Simulation summary

| crystal | space group | case | functional | remark | result | lab value |
|---|---|---|---|---|---|---|
| wolframite-type gallium tantalate(010) | - | 16.7 Å film | HSE | - | E_surf 1.38 J/m² | - |
| LaCo12B6 | R-3m | neutral cobalt vacancy defect (3-fold site), 38-atom cell | GGA-PBEsol | - | density of states within about 0.4 eV of the Fermi energy 0.898 states/eV per atom; spin polarization near EF -20.68 %; cell spin magnetic moment 11.4 Bohr magnetons; highest spin moment of any atom 0.928 Bohr magnetons | - |
| PtSnS | Pca21 | (100) surface, 6.1 Å film | MS0 | - | electron affinity χ 4.63 eV | - |
| Fe2Co3Ge | P-3m1 | (10-10) surface, 10.3 Å film | GGA-PBEsol | - | E_surf 2.40 J/m² | - |
| ZrIn2Al | I4/mmm | - | r²SCAN | - | density of states within about 0.4 eV of the Fermi energy 0.322 states/eV per atom | - |
| BaMo3Se3 | P63/m | - | vdW-DF-cx | - | density of states within about 0.4 eV of the Fermi energy 0.537 states/eV per atom | - |
| WCo2Pt | I-4m2 | (100) surface, 5.5 Å film | HSE | - | net spin moment 1.01 Bohr magnetons per atom | - |
| Y6RuRh5 | Cmmm | neutral antisite ruthenium on the yttrium sublattice (next to 6 Rh and 2 Ru), 36-atom cell, from the pure elements | r2SCAN+SOC | doubtful: it includes the strain energy of another functional's geometry | energy of formation 3.53 eV | - |
| Ca2CoTeO6 | P21/c | - | r²SCAN | doubtful: the cell isn't fully relaxed | formation energy -2.15 eV/atom | - |
| Cs2WSBr5 | I4mm | N substituting for S, 1 in 4 | HSE | doubtful: it includes the strain energy of another functional's geometry | substitution energy E_sub 0.44 eV | - |
| La4As2TeS | Imma | neutral lanthanum vacancy defect (next to 3 As, 1 S and 2 Te), 32-atom cell | HSE | - | density of states within about 0.4 eV of the Fermi energy 0.260 states/eV per atom | - |
| rocksalt gallium nitride | Fm-3m | cadmium-for-gallium substitution, 1 in 27 | HSE | - | calculated maximum gap around the Fermi energy 1.642 eV; calculated energy gap between occupied and unoccupied states 0.000 eV | undoped GaN (wurtzite, P63mc): band gap 3.51 eV (2 K) |
| Mg3ScRu2Ir2Zn4 | Cm | - | SOGGA | doubtful: it includes the strain energy of another functional's geometry | formation energy -0.20 eV/atom | - |
| eta-AuSn4 | Ccce | (001) surface, 9.8 Å film | r²SCAN | - | mean nearest-neighbor separation 2.787 Å; film thickness t from the outermost nuclear positions 8.811 Å; min. internuclear distance 2.744 Å | - |
| Hf2ZrCoCu2Al3(010) | Amm2 | 11.1 Å film | HSE12s | - | density of states within about 0.2 eV of the Fermi energy 0.533 states/eV per atom | - |
| barite (barium sulfate) | - | (001) face, 10.7 Å film | HSE | - | IP 7.77 eV | - |
| Cs2MoCl4Br2 | I4/mmm | potassium-for-cesium substitution, 1 in 8 | GGA-PBEsol | - | density of states within about 0.4 eV of the Fermi energy 0.423 states/eV per atom; spin polarization near EF 99.54 %; cell spin magnetic moment 8 Bohr magnetons; highest spin moment of any atom 1.422 Bohr magnetons | - |
| ZrP2O6F2 | P-3m1 | sheet, 2 layers | r²SCAN | - | electron affinity χ 3.42 eV | - |
| CoNiTe4(010) | C2/m | 7.7 Å film | GGA-PBEsol | - | density of states within about 0.2 eV of the Fermi energy 0.558 states/eV per atom | - |
| Mo2CoNi2Si4 | P-3m1 | - | HSE | - | calculated band gap Eg 0.00 eV | - |
| LN-type zinc metastannate | - | cobalt-for-tin substitution, 1 in 8 | r²SCAN | - | cell spin magnetic moment 5 Bohr magnetons; highest spin moment of any atom 3.178 Bohr magnetons | - |
| Y2Cu2O5 | Pnma | Au substituting for Cu (4-fold site), 1 in 8 | r²SCAN | - | lattice parameter a 6.198 Å; unit-cell parameter b 11.17 Å; cell length c 7.130 Å; average of the 4 shortest interatomic distances from the doping site 2.245 Å; change in average atomic volume 0.149 % | - |
| MgNbGa2 | P4/mmm | Al substituting for Mg, 1 in 8 | PET-OMat-S (machine-learned potential) | - | substitution energy E_sub -0.04 eV | - |
| In2Al3P5 | C2 | tin-for-indium substitution, 1 in 6 | optB88-vdW | doubtful: it includes the strain energy of another functional's geometry | substitution energy E_sub 1.32 eV | - |